DFT-PBEsol gives SrMoO₄ (strontium molybdate) [R3̄m] a lowest optical phonon at the zone centre (negative if imaginary) of -284.5 cm⁻¹, a mean electronic relative permittivity of 10.24 and a long-wavelength refractive index (mean over directions) of 3.200. Experimentally, SrMoO4 (scheelite, I41/a) has a refractive index of 1.94 (single crystal).

optB88-vdW predicts that YAg [Cmcm] has a density of states within about 0.2 eV of the Fermi level of 0.922 states/eV per atom and a mean Fermi velocity of 2.910 10⁵ m/s.

DFT-r2SCAN gives NbTa2Mo3 [Amm2] a phonon-limited resistivity at 300 K of 6.9 μΩ cm.

DFT-HSE06 gives HgF2 [Fm-3m] a volume of 14.4 Å³/atom. Experiment gives it a volume of 14.17 Å³/atom (diffraction).

DFT-r2SCAN gives Cu₂ZnHfS₄ [I4̄2m] a static dielectric constant of 10.1.

r²SCAN+rVV10 gives MnNi₂O₆ [P3̄1m] a volume of 9.9 Å³/atom.

DFT-r2SCAN gives Tl2SBr3Cl3 [Fmm2] a mean electron effective mass of 0.46 m_e.

WC gives Sc₂ZrN₃ [P3̄m1] a density of states within about 0.2 eV of the Fermi level of 0.177 states/eV per atom.